Computed values

formula, space group, system, lab value, functional, result
ZrGe, No. 216, -, -, OFR2, calculated direct band gap 0.183 eV
BiAsO₄, No. 60, -, -, RS-DDH+SOC, calculated direct band gap 3.996 eV
SiH₃Cl, No. 36, at a pressure of 4 GPa, -, PBE0, calculated direct band gap 7.277 eV
ordered Cd₀.₂₅Zn₀.₇₅Se, No. 115, -, "Cd0.25Zn0.75Se (alloy, F-43m): band gap 2.46 eV (film, 15 K, photoluminescence)", DFT-r2SCAN, calculated direct band gap 1.538 eV
ordered Mg₀.₂₅Hg₀.₇₅S, No. 156, strained +2.25% in shear between [1-100] and [0001], -, OFR2, calculated direct band gap 0.175 eV
ordered ZrS₁.₅Se₀.₅, No. 6, -, -, DFT-HSE06, calculated direct band gap 1.656 eV; directional harmonic mean hole mass ⟨1/mh*⟩⁻¹ 0.731 m_0
BiN₂F₅, No. 71, -, -, GW (G0W0@HSE06), calculated direct band gap 7.148 eV
ZrSe₂Br₂, No. 12, ε_biax = -3.6% in the (001) plane, -, HSE06+D3, calculated direct band gap 2.162 eV; energy difference ΔE with respect to the unstrained lattice 21.15 meV per atom; ⟨σ∥⟩ (tension positive) -3.418 GPa